DFT results

1. mercury gallium oxide HgGaO2 (P4mm): PBE+D3(BJ) electronic density of states near the Fermi level (within about 0.2 eV) 0.370 states/eV per atom, average v_F 4.191 10⁵ m/s
2. Co3Mn intermetallic (Pm-3m), (001)-plane biaxial strain: -0.5%: MACE-MPA-0 (machine-learned potential) strain energy E_s 0.303 meV atom⁻¹, mean in-plane stress σ_∥ (positive = tensile) -0.884 GPa
3. rock salt TiC (Fm-3m): r2SCAN meta-GGA DOS(E_F) 0.133 states/eV per atom
4. copper tin zinc oxide CuSn2ZnO4 (P4mm), at 4 GPa: rVV10 volume per atom 14.1 Å3/atom
5. RbScO2 (P63/mmc), -1.5% biaxial strain in the (0001) plane: PET-MAD-S 1.6 (machine-learned potential) volume per atom 14.3 Å3/atom; vs expt.: unstrained RbScO2 (P63/mmc): volume = 14.63 Å³/atom (diffraction)
6. ordered BaZr0.5Ti0.5O3 (P4/mmm): r2SCAN+rVV10 (remark: doubtful) electron band mass 0.74 m0
7. tetragonal PbTiO3 (P4mm), +1% biaxial strain in the (001) plane: DFT (PBEsol) (remark: doubtful) low-frequency dielectric constant 146.7; vs expt.: unstrained PbTiO3 (perovskite, P4mm): static permittivity = 200 (approximate value)
8. lutetium gallium aluminum oxide LuGa2AlO6 (Cm): PBEsol+D3(BJ) formation energy from the elements -2.71 eV per atom
9. MnFePt2Ni4 intermetallic (C2/m), +2.25% strain along [001], no Poisson relaxation: RPBE total magnetic moment per atom 1.23 μB/atom
10. Cu2CoSnSe4 (Fmm2), -3% uniaxial strain along [001]: DFT-LDA total magnetic moment per atom 0.00 μB/atom
11. CsPbHBr2 (P4/mmm): PBE+D3 formation energy from the elements -1.17 eV per atom
12. SnSi4C (Cm), (010)-plane biaxial strain: -2.25%: DFT (PBE) length of lattice vector a 10.08 Å, unit cell dimension b 3.768 Å, cell parameter along the c axis 12.24 Å, crystal density 3.471 g/cm^3, ⟨d_NN⟩ 2.119 Å, distance from silicon to the closest atom in its first coordination shell 1.855 Å